DFT results

[r2SCAN-L] rhombohedral Pt2Te3 in R-3m, rhombohedral: density of states within about 0.2 eV of the Fermi energy = 0.276 states/eV per atom
[GGA-PBEsol] orthorhombic Co2CrMnZr2 in Cmcm, orthorhombic, +3% biaxial strain in the (100) plane, other dimensions held (remark: doubtful): calculated band gap = 0.00 eV
[HSE] hexagonal Se2SnTa in P63/mmc, hexagonal: enthalpy of formation = -0.71 eV per atom
[GGA-PBEsol] cubic B3N4Sc in P-43m, cubic: calculated band gap = 2.79 eV
[PBE0] tetragonal Be4HgS5 in I-4, tetragonal: calculated band gap = 4.94 eV
[HSE12] tetragonal AuCsSe2 in P4/mbm, tetragonal, at 1.5 GPa: calculated band gap = 2.02 eV
[r²SCAN] tetragonal AsCaMn in P4/nmm, tetragonal, at 4.5 GPa (remark: doubtful): elastic stiffness coefficient c44 = 47.39 GPa, isotropic Poisson ratio (VRH) = 0.227, polycrystalline longitudinal elastic wave velocity vl = 5.553 km/s, vt (polycrystal) = 3.300 km/s, elastic Debye temperature θD = 404.0 K
[TASK] chalcopyrite CuGaTe2: direction-averaged hole mass mh (harmonic mean) = 0.229 m_e; vs measured: CuGaTe2 (I-42d): hole mass 0.65 m_e (powder, doped, 300 K, density-of-states mass from measured Seebeck and Hall data)